Simulation summary

Ti2AuC [P4/nmm]; DFT-LDA; E_form: -0.7 eV atom⁻¹
SrLa2Ge2Si [Cmcm]; r2SCAN meta-GGA; bulk elastic modulus: 59 GPa
(0001)-oriented Sc6Ge5Se18 surface [P-3m1]; r2SCAN+rVV10; γ_surf: 0.1 J/m^2
(120)-oriented WReCo2P2 surface [Pmn21]; r2SCAN meta-GGA; work function Φ: 4.7 eV
PbZrO4 [P2/c]; r2SCAN meta-GGA; net magnetic moment μ: 0.0 μB per atom
(001)-oriented YbGa7Al7SiAs16 surface [C2]; r2SCAN meta-GGA; γ_surf: 0.7 J/m^2
KNi3SbO6 [C2/m]; r2SCAN+U (remark: the magnetic order is undecided); maximum local moment m_max: 1.69 μB; magnetisation μ_0M: 0.18 T; energy of the lowest non-ferromagnetic order relative to the ferromagnetic state: -32 meV per magnetic atom
Sc2Te3 [R-3m]; HSE06 hybrid DFT; theoretical minimum direct energy gap: 1.93 eV; theoretical band gap in the presence of spin-orbit coupling: 0.81 eV
(20-1)-oriented Pt3InSn5 surface [C2/m]; r2SCAN meta-GGA; work function Φ: 4.3 eV
Ru4Si7 [R3]; r2SCAN meta-GGA; E_form: -0.3 eV atom⁻¹
Pb5Sn5Se9S [Cm], scheme: MBD-FI, parts: layers; HSE06+MBD-FI; HSE06+MBD-FI exfoliation energy: 29.0 meV/Å^2
W3Ga [Pmma]; r2SCAN meta-GGA; density: 16.69 g/cc; E_coh per atom: 6.49 eV atom⁻¹; density of states at the Fermi level: 0.684 per eV per atom
ZnBe2F6 [C2/c]; HSE06 hybrid DFT; theoretical E_g: 8.4 eV
Ca2ScAlO5 [Ima2]; HSE06 hybrid DFT; theoretical minimum direct energy gap: 5.19 eV
(23-50)-oriented AcI3 surface [P63/m]; r2SCAN meta-GGA; γ_surf: 0.1 J/m^2
(11-20)-oriented ErCo3Si2 surface [P63/mmc], spin polarisation off; r2SCAN meta-GGA; γ_surf: 2.5 J/m^2
Y5W2O12 [C2/m]; r2SCAN+U; E_form: -3.4 eV atom⁻¹
(0001)-oriented Zr3N2F6 surface [P-62m]; r2SCAN meta-GGA; IP: 7.2 eV
X2-Sc2SiO5, Cu at an interstitial site (Cu_i); the study of a defect (r2SCAN, against HSE06's band edges); defect formation energy for a midgap Fermi level, minimized over the allowed atomic chemical potentials: 2.00 eV; Cu_i formation energy (E_F at midgap, elemental Cu reference): 2.00 eV
Hf4ReZn3 [Pmmm]; DFT (PBEsol); density: 13.13 g/cc; density of states at the Fermi level: 0.56 per eV per atom
Sr2SnO4 [Pbam]; HSE06 hybrid DFT; theoretical minimum direct energy gap: 4.27 eV; vs experiment: Sr2SnO4 (Cmce): optical gap = 4.6 eV (roughly, at an unstated temperature, by optical absorption)
Ti2Os [P-3m1]; r2SCAN meta-GGA; shear modulus of elasticity: 97 GPa; elastic modulus: 250 GPa
Y2W3O12 [C2/c]; r2SCAN+U; density: 6.67 g/cc; energy above the convex hull of competing phases: -12 meV/atom; vs experiment: Y2W3O12 (Pbcn): density = 4.4 g/cm³
ordered InSb0.25As0.75 [Cmcm]; r2SCAN+rVV10; density: 5.35 g/cc; energy above the convex hull of competing phases: 87 meV/atom; E_coh per atom: 3.05 eV atom⁻¹
Lu2Sn2S5 [P-3m1]; HSE06+D3; E_form: -1.4 eV atom⁻¹
RuPt2Au2 [R-3m]; r2SCAN meta-GGA; shear modulus of elasticity: 50 GPa; elastic modulus: 138 GPa
CsThAgPo3 [Cmcm]; HSE06 hybrid DFT; theoretical minimum direct energy gap: 1.61 eV; theoretical band gap in the presence of spin-orbit coupling: 0.91 eV
W2Mo2C3 [Pmn21]; r2SCAN meta-GGA; density: 12.49 g/cc; energy above the convex hull of competing phases: 108 meV/atom; E_coh per atom: 7.20 eV atom⁻¹; density of states at the Fermi level: 0.44 per eV per atom
NaBiS2 [I41/amd]; r2SCAN, harmonic; lowest zone-center optical phonon frequency from r2SCAN (imaginary modes shown as negative): -99 cm^-1; highest optical phonon frequency at the Gamma point calculated with r2SCAN without LO/TO splitting: 226 cm^-1; minimum r2SCAN phonon frequency at cell-doubling zone-boundary points (negative if imaginary): -96 cm^-1; phonon ω_min (r2SCAN, negative if imaginary, else 0): -99 cm^-1; highest phonon frequency calculated with r2SCAN: 286 cm^-1
CuNb3O8 [Cmcm]; r2SCAN meta-GGA; net magnetic moment μ: 0.0 μB per atom
ReN2H [P63mc]; r2SCAN+rVV10; shear modulus of elasticity: 71 GPa; elastic modulus: 189 GPa
NaLa2Al3Hf2O12 [I41/acd]; an estimate of Ce³⁺'s light (r2SCAN+U ΔSCF and a learned potential's force constants, scaled to measurement); estimated E_em (Ce³⁺, 5d→4f): 2.69 eV